We ran HSE06 on CoGe (Pnma) and found that its calculated E_gap is 0.00 eV. In experiments on CoGe (P213), the band gap is 0 eV (metallic, no gap).

We ran WC on PtTa₇ (I4/mmm) (under uniaxial strain of -1% in the [100] direction) and found that its calculated E_gap is 0.00 eV.

We ran GW (G0W0 from HSE06) on Mg3ZnS2Se2 (R3m) and found that its calculated E_gap is 4.12 eV.

We ran HSE06 on AlZn₃Ca (I4mm) and found that its calculated E_gap is 0.00 eV.

We ran HSE06 on ScAgSe2 (R3m) (-1.5% uniaxial strain along [0001]) and found that its calculated E_gap is 1.78 eV.

When Na2YScSe3S (Pm) is calculated with RS-DDH, the calculated E_gap is 2.78 eV.

When GaRbH₄ (F4̄3m) (biaxial ε_∥ = +0.5%, (111) plane) is calculated with r2SCAN, the calculated E_gap is 5.16 eV.

We ran HSE06 on ordered In₀.₅Al₀.₅N (Pmn2₁) (uniaxially strained by +1.6% along [010], zero transverse strain) and found that its calculated E_gap is 2.09 eV. Measurements on In0.5Al0.5N (alloy, wurtzite, P63mc) find an optical gap of 2.56 eV (film, sputtered on sapphire, degenerate n-type 10^20-10^21 cm-3, Burstein-Moss shifted).

We ran revTPSS on NbAu₃Se₂STe (Cm) and found that its calculated E_gap is 0.68 eV.

We ran HSE06 on BiRhHf (F4̄3m) and found that its calculated E_gap is 0.76 eV.

We ran HSE06 on ordered Mg₀.₅Zn₀.₅S (P3m1) (at 4 GPa) and found that its calculated E_gap is 3.79 eV.

When ordered Hf₀.₇₅Ti₀.₂₅O₂ (C2/m) ((001) in-plane biaxial strain of -2.4%, no out-of-plane cell relaxation) is calculated with RS-DDH, the calculated E_gap is 4.76 eV.

We ran PBEsol on Sn₃WS₆Te₂ (P3m1) (using the WMo₃S₆Te₂ cell parameters) and found that its calculated E_gap is 0.00 eV.

We ran r2SCAN on ordered AuIn₀.₅Al₁.₅ (P4̄m2) and found that its calculated E_gap is 0.00 eV.

We ran r2SCAN on Ta3NbCo4Ge4 (P-43m) (+1% uniaxial strain along [110], other dimensions held) and found that its calculated E_gap is 1.34 eV.

When CsSnF3 (R3c) is calculated with MVS, the calculated E_gap is 4.24 eV.

We ran HSE06 on Cs3Br2Cl (Cmcm) and found that its calculated E_gap is 5.48 eV.

When ZnAuPd (I4mm) (biaxial ε_∥ = +1.5%, (001) plane) is calculated with r2SCAN, the calculated E_gap is 0.00 eV.

We ran LDA on Ga₂CuLiSe₂S₂ (C2) (biaxial ε_∥ = -2.4%, (010) plane) and found that its calculated E_gap is 1.21 eV.

When zinc-blende HgTe (biaxial ε_∥ = -1.2%, (001) plane) is calculated with CAM-B3LYP, the calculated E_gap is 2.13 eV. As measured, unstrained HgTe (F-43m) has a band gap of 0 eV (a semimetal, at an unstated temperature).

When ordered InAs₀.₈Sb₀.₂ (R3m) is calculated with HSEsol, the calculated E_gap is 0.00 eV.

When SnCuAg (Imm2) is calculated with OFR2, the calculated E_gap is 0.00 eV.

When ordered Ta₁.₅Nb₁.₅Pt (R32) is calculated with PBEsol+DMFT, the calculated E_gap is 0.00 eV.

When CsK2Na2H5 (C2/m) is calculated with HSE06, the calculated E_gap is 3.55 eV.

We ran SCAN+rVV10 on CSi₅ (Imm2) and found that its calculated E_gap is 0.00 eV.

We ran HSE06 on AlSb (P6₃/mmc) (biaxial ε_∥ = -2%, (0001) plane) and found that its calculated E_gap is 0.00 eV. In the lab, unstrained AlSb (sphalerite, F-43m) shows a band gap of 1.58 eV (300 K, indirect).

When Tl₃NaBr₄ (Cmmm) is calculated with DSH, the calculated E_gap is 3.48 eV.

When GaAl5SbAs5 (P3m1) is calculated with HSEsol, the calculated E_gap is 0.90 eV.

When LiICl (P1) is calculated with HSE06, the calculated E_gap is 2.67 eV.

We ran WC on CuNa₂RbS₂ (I4/mmm) and found that its calculated E_gap is 1.81 eV.

When Mg2TiPb (C2/m) is calculated with PBEsol, the calculated E_gap is 0.00 eV.

When Al₂Ga₃P₂Sb₃ (R3m) is calculated with PBEsol, the calculated E_gap is 0.21 eV.